| crystal | symmetry | system | functional | remark | result | experiment |
|---|---|---|---|---|---|---|
| CdZnTe2 | R3m | -4.5% biaxial strain in the (0001) plane, other dimensions held | PBEsol | - | mean in-plane stress, positive in tension -5.736 GPa | - |
| MgGeO2 | P4/nmm, No. 129 | - | vdW-DF-cx | - | lowest optical phonon at the zone centre (negative if imaginary) -160.0 cm⁻¹ | - |
| YSc4N5 | Immm | +3% shear strain between [100] and [010] | PBE | - | calculated band gap 0.00 eV | - |
| titania | Pnma, No. 62 | - | GFN1-xTB (tight binding) | doubtful: it relaxed to a cell whose proportions differ from the given one's by over 8% | volume 14.8 Å³ per atom | TiO2 (P42/mnm): volume 10.40 Å³/atom (diffraction) |